Calculated properties

[DFT (PBE)] CsNa2BO3 (Pmmn): average electronic part of the relative permittivity = 2.844, isotropically averaged refractive index n(λ → ∞) = 1.687
[GLLB-SC] Mg₃Zn₂CdTe₆ (Cm, no. 8): hole conductivity effective mass (directional harmonic mean) = 0.307 m_0
[DFT (PBEsol)] Ba₂BiNbO₆ (I4/m, no. 87): average electronic part of the relative permittivity = 6.048, isotropically averaged refractive index n(λ → ∞) = 2.459, linear birefringence (e-ray index minus o-ray index) = 0.008
[DFT (PBEsol)] GaAlO₃ (Cm, no. 8), substitutional Cd on the Ga site (Cd_{Ga}) (4-fold site), 1 in every 6 substituted: unit-cell parameter a = 12.27 angstrom, lattice parameter b = 3.002 angstrom, cell parameter along the c axis = 5.762 angstrom, mean distance between the dopant and its 4 nearest neighbours = 2.066 angstrom, lattice volume change on a per-atom basis = 3.241 %
[DFT (PBE)] TiSi (Cmmm), (100) surface, 10.9 Å film: average nearest-neighbour interatomic distance = 2.620 angstrom, film thickness (nucleus to nucleus) = 9.144 angstrom, shortest interatomic distance = 2.590 angstrom
[revPBE] NiAs-type CrSb (P6₃/mmc, no. 194), (112̄0) face, d_slab = 8.0 Å: net magnetization = 1.5 Bohr magnetons per atom
[PW91] Zr3WCoRuSi3 (Pm): DOS near EF (about ±0.4 eV) = 0.505 states/eV per atom, mixing enthalpy with respect to Amm2 Zr₃WRu₂Si₃ and Amm2 Zr₃WCo₂Si₃ = -0.419 meV per atom
[r2SCAN meta-GGA] CdSe (Fm3̄m, no. 225), (110) face, d_slab = 4.0 Å: calculated direct gap Eg,dir = 1.258 eV [lab value: bulk CdSe (P63mc): band gap = 1.7 eV (300 K)]
[HSE06 hybrid DFT] In₂AsSb (P3m1, no. 156), (112̄0) face, d_slab = 8.9 Å: calculated direct gap Eg,dir = 1.595 eV [lab value: InAs0.50Sb0.50 (alloy, zinc blende, F-43m): band gap = 0.11 eV (film, 5 K, magneto-infrared transmission)]
[DFT (PBE)] InGa₂AlAs₄ (R3m, no. 160): unit-cell parameter a = 4.140 angstrom, cell parameter along the c axis = 40.63 angstrom
[MACE-MPA-0 (machine-learned potential)] Y3BiSe4 (Pm-3m): cell volume per atom = 26 Å3/atom
[r2SCAN meta-GGA] CuPt-type Ga₂AsSb, (112̄0) face, d_slab = 8.3 Å: conduction band minimum below the vacuum level = 3.9 eV